DFT results

When orthorhombic Ge3SnZr2O9 in Cmmm (at 12 GPa) is calculated with r²SCAN+rVV10, the computed smallest direct gap is 2.027 eV.

When a two-dimensional (2D) nanosheet of CdSeMoO6 (-1.5% biaxial strain in its plane) is calculated with r2SCAN meta-GGA, the computed smallest direct gap is 3.833 eV.

We ran DFT-LDA on orthorhombic W2TeO9 in Cmmm and found that its computed smallest direct gap is 1.058 eV.

We ran HSE06 hybrid DFT on monoclinic TiSi2O6 in C2 (-1% biaxial strain in the (100) plane) and found that its computed smallest direct gap is 6.090 eV.

We ran HSE06@PBE on monoclinic GaAlAsP in Pm and found that its computed smallest direct gap is 2.098 eV.

When sulvanite-type copper tantalum selenide (+1.6% uniaxial strain along [111]) is calculated with PBE0, the computed smallest direct gap is 3.733 eV.

We ran GW (G₀W₀@LDA) on cubic perovskite strontium titanium oxide (+2% biaxial strain in the (111) plane) and found that its computed smallest direct gap is 3.398 eV. Experiment gives unstrained SrTiO3 (perovskite, Pm-3m) a smallest direct gap of 3.75 eV (ellipsometry).

We ran DFT (PBE) on tetragonal Ba2ZrTiO6 in P4/mmm (at 5 GPa) and found that its computed smallest direct gap is 2.027 eV.

We ran GW (G₀W₀@PBE) on trigonal Cu2ScAlO4 in P-3m1 (on the lattice of Cu2GaAlO4) and found that its computed smallest direct gap is 3.204 eV.

When rhombohedral In2Al3N5 in R3m (-1% biaxial strain in the (0001) plane) is calculated with DFT-LDA, the computed smallest direct gap is 1.015 eV.

We ran GFN1-xTB (tight binding) on anatase titania (+3% biaxial strain in the (001) plane) and found that its computed smallest direct gap is 1.675 eV. In the lab, unstrained TiO2 (anatase, I41/amd) shows a smallest direct gap of 3.5 eV.

When triclinic Hf3ZrO8 in P1 (+1.5% biaxial strain in the (001) plane, other dimensions held) is calculated with SCAN, the computed smallest direct gap is 4.772 eV.

When GaAl3N4 in P-43m is calculated with WC, the computed smallest direct gap is 3.366 eV. Experimentally, Al0.75Ga0.25N (alloy, wurtzite, P63mc) has a band gap of 5.25 eV (film, 300 K, deep-UV photoluminescence).

When rhombohedral Cd5S4Se in R3m is calculated with r2SCAN meta-GGA, the computed smallest direct gap is 1.105 eV.

We ran DFT (PBE) on InAl7N8 in P3m1 and found that its computed smallest direct gap is 1.365 eV.

When rhombohedral silver hydrogen fluoride in R-3m (at 4 GPa) is calculated with HSE06@PBE, the computed smallest direct gap is 3.657 eV.

We ran rev-vdW-DF2 on hexagonal boron nitride (+0.8% uniaxial strain along [1-100]) and found that its computed smallest direct gap is 3.490 eV. Measurements on BN (hexagonal (layered), P63/mmc) find a smallest direct gap of 6.42 eV (film, 300 K, photocurrent excitation spectroscopy).

We ran r2SCAN meta-GGA on monoclinic BeGa2O4 in P2_1/m and found that its computed smallest direct gap is 3.648 eV.

When ZrS2 in P21/c (+1.5% uniaxial strain along [001]) is calculated with HSE06@PBE, the computed smallest direct gap is 1.891 eV.

When tetragonal K5Sr2Bi3 in I4/mmm (on the lattice of Rb5Sr2Bi3) is calculated with r²SCAN+rVV10, the computed smallest direct gap is 0.192 eV.

We ran r2SCAN meta-GGA on monoclinic Ga3AlN4 in Pm (+2% biaxial strain in the (001) plane) and found that its computed smallest direct gap is 2.545 eV. Experiment gives Ga3AlN4 (alloy, P63mc) a band gap of 3.95 eV (film, 106 nm, 300 K, spectroscopic ellipsometry).

We ran HSE06@PBE on orthorhombic Ba2BiTaO6 in Amm2 and found that its computed smallest direct gap is 1.416 eV. Experimentally, Ba2BiTaO6 (R-3) has a band gap of 3.2 eV (film, 40 nm, optical absorption).

When hexagonal Si3As3N in P6_3/m (-1.5% biaxial strain in the (0001) plane) is calculated with DFT (PBEsol) (remark: doubtful: the gap is so narrow that the bands may be crossed or inverted), the computed smallest direct gap is 1.111 eV.

We ran GW (G₀W₀@PBE) on Ag2LiCl2Br in P3m1 and found that its computed smallest direct gap is 3.360 eV.